Formula & Space group & System & Theory & Result & expt. \\
\hline
MoH2 & Fm-3m & - & r²SCAN & incompressibility 220 GPa & - \\
Cs$_{2}$LiTlF$_{6}$ & Fm$\bar{3}$m & - & r²SCAN & calculated band gap 4.20 eV & - \\
CaNiH3 & Pm-3m & - & r²SCAN & slope of wavenumber versus pressure for the highest mode at the Brillouin zone centre 19.38 cm⁻¹ per GPa; Grüneisen constant of the highest-wavenumber vibration at the Brillouin zone centre 1.66; min. mode Gruneisen parameter at Γ (wavenumbers over 50 cm⁻¹) 0.66; bulk modulus under hydrostatic pressure 101 GPa; ω$_{max}$(Γ) without LO-TO splitting 1183 cm^-1 & - \\
Ba$_{2}$SbI & R$\bar{3}$m & - & PBEsol, on the structure from r2SCAN+rVV10, of the electrons alone & refractive index calculated with the PBEsol functional 2.634; PBEsol-calculated refractive-index anisotropy Δn 0.239 & - \\
Cs$_{2}$AgAlF$_{6}$ & Fm$\bar{3}$m & - & r²SCAN & static relative permittivity 7.4 & - \\
SrPtAl$_{3}$ & I4mm & - & r²SCAN & incompressibility 81 GPa & - \\
InTe & Fm$\bar{3}$m & - & PBEsol, Reuss's bound at 300 K & bulk modulus in the Reuss approximation at 300 K calculated with the PBEsol functional 44 GPa & bulk modulus = 69.7 GPa (6-coordinate) \\
LiZnP & P4/nmm & - & r²SCAN & E$_{f}$ -0.56 eV per atom & - \\
Tl$_{3}$GaF$_{6}$ & Fm$\bar{3}$m & - & HSE06 & calculated E$_{g}$ (direct) 4.25 eV & - \\
RbTlO$_{2}$ & R$\bar{3}$m & - & HSE06 & calculated band gap 2.08 eV & - \\
NaLiCdSe2 & P3m1 & - & r²SCAN & static relative permittivity 10.5 & - \\
NaZnP & P4/nmm & - & r²SCAN & ρ$_{calc}$ 3.56 g/cm³; decomposition energy (negative if stable) 21 meV per atom; cohesion energy 2.51 eV per atom & - \\
KZnP & P63/mmc & - & Boltzmann equation in r2SCAN & average lattice thermal conductivity at 300 K from the Boltzmann transport equation with r2SCAN 6.39 W/mK; κ$_{L}$,max/κ$_{L}$,min (r2SCAN, 300 K) 3.2; lattice thermal conductivity along the least conductive direction at 300 K (r2SCAN) 2.62 W/mK; mean ratio of phonon line width to phonon frequency at 300 K (DFT-BTE, r2SCAN) 1.0 % & - \\
half-Heusler LiMgBi & F$\bar{4}$3m & temperature: 300 & Boltzmann equation in PET-MAD (on a structure that the potential relaxed and DFT didn't) & mean lattice thermal conductivity κ$_{L}$ at 300 K (BTE, machine learning potential) 9.50 W/mK; largest eigenvalue of the κ$_{l}$ tensor at 300 K (MLIP + BTE) 9.50 W/mK; LTC in the most thermally resistive direction at 300 K from the phonon Boltzmann equation with MLIP force constants 9.50 W/mK; κ$_{L}$,max/κ$_{L}$,min at 300 K (MLIP, BTE) 1.00; average isotopically pure lattice thermal conductivity at 300 K (BTE, machine-learning potential) 9.60 W/mK; phonon ⟨Γ/ω⟩ at 300 K (MLIP, BTE) 1.7 % & thermal conductivity = 5.2 W/(m K) (single crystal, 300 K, thermal transport on a homemade instrument) \\
Li$_{2}$MgSiS$_{4}$ & Pmn2$_{1}$ & - & phonons at Γ and the response to a field (r2SCAN) & static relative permittivity supplied to AMSET 6.4; effective polar phonon energy 52 meV & - \\
Tl$_{2}$HgGeTe$_{4}$ & I$\bar{4}$2m & - & r2SCAN+rVV10 & total magnetic moment per atom 0.00 μB per atom & - \\
L12 TiAl3 & Pm-3m & - & PBEsol, fully quasi-harmonic & fully quasi-harmonic average linear thermal expansivity at 300 K using the PBEsol functional 12.7 ppm/°C & TiAl3 (I4/mmm): linear thermal expansion coefficient = 13.5 10⁻⁶/K \\
CsTlO$_{2}$ & R$\bar{3}$m & - & r²SCAN & volume 18.3 Å^3/atom & - \\
Mg$_{2}$Zn$_{3}$SeS$_{4}$ & I$\bar{4}$m2 & - & r²SCAN & G-modulus 27 GPa; E-modulus 71 GPa & - \\
CaPtSi & P2$_{1}$3 & - & r²SCAN & E$_{f}$ -1.07 eV per atom & - \\
K$_{2}$TiF$_{6}$ & P$\bar{3}$m1 & - & r2SCAN, of the electrons alone, at long wavelengths & birefringence 0.018; optical index n 1.510 & refractive index = 1.475 (at 589 nm) \\
reidite (ZrSiO$_{4}$) & - & - & HSE06 & calculated E$_{g}$ (direct) 6.08 eV & - \\
Cs$_{3}$GaF$_{6}$ & Fm$\bar{3}$m & - & r2SCAN, of the electrons alone, at long wavelengths & optical index n 1.500; birefringence 0.000 & - \\
YNiSb & F-43m & - & r2SCAN+rVV10 & ρ$_{calc}$ 7.13 g/cm³; decomposition energy (negative if stable) -60 meV per atom; cohesion energy 5.01 eV per atom & - \\